DFT results

[r²SCAN] Ba2CoAgN (P4/mmm): electronic density of states near the Fermi level (within about 0.2 eV) = 0.445 states/eV per atom, G_VRH = 30.22 GPa, isotropic Young's modulus in the Voigt–Reuss–Hill (VRH) scheme = 77.72 GPa, elastic modulus C11 = 101.9 GPa, elastic modulus C12 = 25.48 GPa, elastic modulus C13 = 22.99 GPa
[GGA-PBEsol] RhCo3O (Pm-3m): density = 9.264 g cm⁻³, mean distance to the closest neighbouring atom = 2.034 Å, lattice constant a = 3.756 Å, avg. NN distance at the O site (6 neighbors) = 1.878 Å
[r2SCAN+SOC] V2NbGa2 (P4/mbm), [110] axis strained uniaxially by -2.4%: electronic density of states near the Fermi level (within about 0.2 eV) = 0.470 states/eV per atom
[GGA-PBEsol] cubic BaZrO3 (remark: doubtful): harmonic average of the effective mass of holes over crystal directions = 1.217 m_e
[PET-OMat-S (machine-learned potential)] TaRu (P4/mmm), -0.75% uniaxial strain along [001]: atomic volume = 16.0 Å^3/atom; vs experiment: unstrained TaRu (P4/mmm): volume = 15.79 Å³/atom (diffraction)
[PET-MAD-S 1.6 (machine-learned potential)] Mg3Y3AuSi2 (P-62m) (remark: without LO-TO splitting): highest-frequency Γ mode without LO–TO splitting = 304 cm-1
[Stillinger-Weber (force field)] Cd2ZnSe2Te (P3m1): G_VRH = 27.99 GPa, isotropic Young's modulus in the Voigt–Reuss–Hill (VRH) scheme = 71.63 GPa, elastic modulus C11 = 91.19 GPa, elastic modulus C12 = 34.55 GPa, elastic modulus C13 = 33.58 GPa, elastic modulus C33 = 101.7 GPa
[r²SCAN] YScN2 (C2), biaxially strained by -1% in the (010) plane: ΔE vs. the undeformed cell = 3.708 meV atom⁻¹, average in-plane stress (tensile positive) = -4.338 GPa
[r2SCAN+D3(BJ)] δ-Sb2Te, [11-20] axis strained uniaxially by -1.5%: electronic density of states near the Fermi level (within about 0.2 eV) = 0.074 states/eV per atom, ΔE vs. the undeformed cell = 1.158 meV atom⁻¹, stress along the uniaxial loading direction (positive for tension) = -0.749 GPa
[GGA-PBEsol] V2WSiGe5 (P1), [010] axis strained uniaxially by -1.2%: atomic volume = 14.1 Å^3/atom
[GGA-PBEsol] In2Ga2PSb3 (R3m): enthalpy of formation = -0.07 eV/atom
[HSE] CuGaTeS (Cc), biaxially strained by -2% in the (001) plane: lattice constant a = 7.913 Å, unit cell dimension b = 7.916 Å, c = 6.907 Å, density = 5.405 g cm⁻³, mean distance to the closest neighbouring atom = 2.376 Å, shortest Cu–X distance (X in the first shell) = 2.307 Å
[GGA-PBEsol] WAgCoCu (F-43m) (remark: without LO-TO splitting): highest-frequency Γ mode without LO–TO splitting = 208 cm-1
[r²SCAN] CoAuAgIn (F-43m) (remark: not the ground state): magnetization M = 0.47 μ_B/atom
[HSE] Ca2CN2H2 (P-3m1): enthalpy of formation = -0.79 eV/atom
[mBEEF] TaCu6Al5 (Cmmm): electronic density of states near the Fermi level (within about 0.4 eV) = 0.380 states/eV per atom
[HSE] K4InBrCl4 (Cm), +1.2% biaxial strain in the (001) plane: calculated Eg (direct) = 4.080 eV
[HLE17] Ag2HfSO6 (Fm-3m): me* = 0.53 m_e
[HSEsol] IrNi3Cu2 (P-3m1): magnetization M = 0.64 μ_B/atom
[GGA-PBE] W2NiC2 (P4/mbm): max. atomic spin moment ms = 0.000 μ_B
[MACE-MPA-0 (machine-learned potential)] K2OsO2F4 (C2/m): compression modulus = 17 GPa
[DD-r2SCANH] C5H9NO3S (P1), at 4.5 GPa: calculated E_gap = 7.05 eV
[HSE12s] MoOs3 (Pmmn): calculated E_gap = 0.00 eV
[OFR2] PdSn4 (Ccce), +2% biaxial strain in the (001) plane (remark: doubtful): electronic density of states near the Fermi level (within about 0.2 eV) = 0.368 states/eV per atom